PBEsol+D3 predicts that cubic magnesium lead fluoride Mg₃PbF₈ in Pm3̄m, #221 has a mean electron effective mass of 0.74 m_e.
PBE+D3(BJ) predicts that Sn2S3Se in P3m1 (+0.75% shear strain between [11-20] and [1-100]) has a mean distance to the nearest neighbour of 2.607 Å, a shortest distance from Se to its first shell of neighbours of 2.688 Å and a longest distance from Se to its first shell of neighbours of 2.695 Å.
GGA-PBEsol predicts that SnSi4Ge5 in I-4 (+2% uniaxial strain along [100], other dimensions held) (remark: doubtful) has a mean electron effective mass of 0.27 m_e.
MS2 predicts that orthorhombic CuAlAsBr in I2₁2₁2₁, #24 (-0.8% biaxial strain in the (001) plane) has a computed band gap of 1.2 eV.
GGA-PBEsol gives monoclinic Mg₂SSe in Cm, #8 a hole mass (harmonic mean over directions) of 0.679 m_e.
GGA-PBE predicts that TiNbSi2 in Cmmm (-2.4% biaxial strain in the (001) plane) has a computed band gap of 0.0 eV.
GGA-PBE gives rhombohedral GeSb₂Te₄ in R3m, #160 a computed band gap of 0.2 eV.
GGA-PBEsol gives orthorhombic NiSi in Pnma, #62 (-0.5% uniaxial strain along [010]) a longest distance from Ni to its first shell of neighbours of 2.668 Å and a mean transverse strain of 0.217 %.
r²SCAN predicts that hexagonal Ca₂Y₂CAs₂ in P6̄m2, #187 (+4.5% shear strain between [0001] and [1-100]) (remark: doubtful: the gap is so narrow that the bands may be crossed or inverted) has a computed smallest direct gap of 0.632 eV.
DFT-LDA predicts that TiAlO3 in R3c has a formation energy of -3.3 eV/atom.
GGA-PBEsol gives monoclinic Cd₂Zn₂STe₃ in Cm, #8 a mean distance from the Cd site to its 4 nearest neighbours of 2.719 Å.
GGA-PBE predicts that orthorhombic Ag₄CuPdIn₂ intermetallic in Pmm2, #25 has a formation energy of -0.1 eV/atom.
GGA-PBEsol predicts that L11 PtCu (at 3 GPa) has a volume of 13 Å³/atom.
DFT-LDA predicts that orthorhombic zirconium titanium oxide ZrTi₃O₈ in Cmmm, #65 (+1.5% shear strain between [100] and [010]) (remark: doubtful) has a mean electron effective mass of 0.91 m_e.
HSE03 gives Lu4AlNbO10 in Cc a computed smallest direct gap of 4.853 eV.
GGA-PBE predicts that hexagonal GeSiO₄ in P6₃mc, #186 has a computed band gap of 4.3 eV.
GFN1-xTB (tight binding) gives rhombohedral InGaPAs in R3m, #160 (+1% biaxial strain in the (0001) plane) (remark: without LO-TO splitting) a highest zone-center phonon frequency of 318 cm-1.
PBE+D3(BJ) predicts that rhombohedral Ga₄Se₃S in R3m, #160 (+1.6% biaxial strain in the (0001) plane, other dimensions held) has a mean distance to the nearest neighbour of 2.450 Å, a shortest distance from Se to its first shell of neighbours of 2.481 Å and a longest distance from Se to its first shell of neighbours of 2.483 Å.
CHGNet 0.3.0 (machine-learned potential) gives CdZnW2O8 in P2 a shear modulus (Hill average) of 26.13 GPa, a Young's modulus (Hill average) of 72.65 GPa, a Poisson's ratio (Hill average) of 0.390, a longitudinal speed of sound in a polycrystal of 4.399 km/s, a transverse speed of sound in a polycrystal of 1.868 km/s and an elastic Debye temperature of 271.3 K.
GGA-PBE gives trigonal Pb₂Ge₅C in P3m1, #156 a volume of 26 Å³/atom.
GGA-PBEsol gives B2 LiAu a density of states within about 0.2 eV of the Fermi level of 0.246 states/eV per atom and a mean Fermi velocity of 11.10 10⁵ m/s.
When unstrained RbCl (Fm-3m) is measured, the electronic permittivity is 2.19. GGA-PBE gives cubic rubidium chloride RbCl in Pm3̄m, #221 (+0.5% biaxial strain in the (110) plane) a mean electronic relative permittivity of 2.689.
GGA-PBE gives monoclinic In₅AlN₃As₃ in Cm, #8 a formation energy of -0.1 eV/atom.
PET-MAD-S 1.6+D3(BJ) (machine-learned potential) gives orthorhombic In₃PAsSb in Imm2, #44 a volume of 29 Å³/atom.
GGA-PBE gives orthorhombic Cd₃AsP in Cmme, #67 a density of 5.719 g/cm³, a mean distance to the nearest neighbour of 2.722 Å, a lattice constant a of 8.770 Å, a lattice constant b of 9.176 Å, a lattice constant c of 6.395 Å and a mean distance from the P site to its 6 nearest neighbours of 2.708 Å.
GGA-PBEsol gives monoclinic gallium aluminum phosphide GaAl₅P₆ in Cm, #8 (+3% biaxial strain in the (100) plane) a hole mass (harmonic mean over directions) of 0.308 m_e, an energy relative to the unstrained cell of 13.69 meV/atom and a mean in-plane stress, positive in tension of 3.500 GPa.
PBE+D3(BJ)-ATM predicts that rhombohedral lithium scandium sulfide LiScS₂ in R3̄m, #166 (-3% biaxial strain in the (0001) plane) (remark: without LO-TO splitting) has a highest zone-center phonon frequency of 391 cm-1.
vdW-DF-C09 predicts that Pb2MgSe2Te in P-3m1 (+2.4% uniaxial strain along [0001]) (remark: without LO-TO splitting) has a highest zone-center phonon frequency of 236 cm-1.
As measured, WC (P-6m2) has a volume of 10.38 Å³/atom (300 K, diffraction). GGA-PBE predicts that hexagonal tungsten carbide WC in P6₃mc, #186 has a volume of 13 Å³/atom.
PBE+U predicts that orthorhombic strontium cobalt tungsten oxide Sr₄CoWO₈ in Cmmm, #65 has a lattice constant a of 5.658 Å, a lattice constant b of 12.75 Å and a lattice constant c of 5.655 Å.
rSCAN predicts that monoclinic yttrium scandium indium nitride YScInN₃ in C2/m, #12 (C2/m order with 57% unlike pairs) (remark: doubtful: it includes the strain energy of another functional's geometry) has a formation energy of -1.4 eV/atom.
DFT-LDA gives ScGa2PO7 in Cm (+0.75% uniaxial strain along [010]) a volume of 11 Å³/atom.